At the WC level, InSnSb (P63mc) shows an atomic volume of 29.5 Å^3/atom. As measured, unstrained ZrGeO4 (I41/a) has a volume of 10.41 Å³/atom (diffraction). At the DFT-LDA level, ZrGeO4 (Cmmm, orthorhombic) (+0.8% biaxial strain in the (010) plane) shows an atomic volume of 11.1 Å^3/atom. When TiC (Fm-3m) is measured, the volume is 10.13 Å³/atom (diffraction). At the GGA-PBEsol level, rock salt TiC shows an atomic volume of 9.9 Å^3/atom. At the r²SCAN+rVV10 level, Hf6Mn3NiIr2 (Immm, orthorhombic) shows an atomic volume of 16.1 Å^3/atom. At the MACE-MPA-0 (machine-learned potential) level, La2CaAl (P4mm, tetragonal) shows an atomic volume of 32.2 Å^3/atom. At the r²SCAN level, Al3Ga2Sb2As3 (Cm, monoclinic) shows an atomic volume of 25.2 Å^3/atom. At the GFN1-xTB (tight binding) level, ordered In0.25Al0.75P (I-42m, tetragonal) shows an atomic volume of 22.6 Å^3/atom. At the PET-OMat-S+D3(BJ) (machine-learned potential) level, MgCd2SeSTe (Cm) (+1% biaxial strain in the (001) plane) shows an atomic volume of 28.7 Å^3/atom.